Simulation summary

YClBr2 (space group C2/m), +0.75% biaxial strain in the (001) plane
functional: r²SCAN+D3(BJ)
mean atomic volume: 34.2 A^3/atom

PbMg2CdZn2Se6 (space group Cm)
functional: GW (G₀W₀@r²SCAN)
calculated energy gap: 2.64 eV

CaMgGa2Al (space group I-4m2)
functional: DFT-PBEsol
mean atomic volume: 20.6 A^3/atom

CsRb3Ni2O4 (space group Amm2)
functional: DFT (LDA)
net spin moment: 0.40 μ_B/atom

In2GaN3 (space group P-3m1), at 5 GPa
functional: PET-MAD-S 1.6 (machine-learned potential)
mean atomic volume: 11.3 A^3/atom

BiSbSe3 (space group P2/m)
functional: optB88-vdW
mean atomic volume: 29.4 A^3/atom

AgCuIn2Se4 (space group I-42m)
functional: HSEsol
calculated direct gap E_g,dir: 0.505 eV
experiment: AgCuIn2Se4 (alloy, I-42d): band gap 1.14 eV (film, optical absorption)

KAg2SbSe4 (space group I-42m)
functional: BEEF-vdW
E_f: -0.39 eV per atom

MgTiPtIr (space group F-43m)
functional: SOGGA11
electronic DOS in a window of about ±0.2 eV centered on the Fermi energy: 0.673 states/eV per atom
Fermi-surface average of v_F: 4.276 10⁵ m/s

Be2HgZn3Te6 (space group P3m1)
functional: MS0
hole effective mass (harmonic mean over directions): 0.266 m₀

MgHg3S2Te2 (space group Amm2), on the lattice of CdHg3S2Te2
functional: DFT-HSE06
calculated direct gap E_g,dir: 0.493 eV

In4GeS3 (space group I4/mmm), +2% uniaxial strain along [100]
functional: r²SCAN+rVV10
electronic DOS in a window of about ±0.2 eV centered on the Fermi energy: 0.246 states/eV per atom

MnFe2 (space group Cmcm)
functional: MEAM (force field)
lowest zone-centre optic mode frequency (negative when imaginary): 85.42 1/cm

Ga5AlN6 (space group C222)
functional: PET-OMat-S (machine-learned potential)
bulk modulus B: 170 GPa

RhClBr2 (space group C2/m)
functional: rVV10
electron effective mass m*: 1.08 m₀

LuWO4 (space group P2/c), +2.4% biaxial strain in the (010) plane, other dimensions held
functional: r²SCAN+D3(BJ)
electronic DOS in a window of about ±0.4 eV centered on the Fermi energy: 0.411 states/eV per atom
strain energy: 17.61 meV atom⁻¹
direction-averaged in-plane stress σ_ip (positive for tension): 9.443 GPa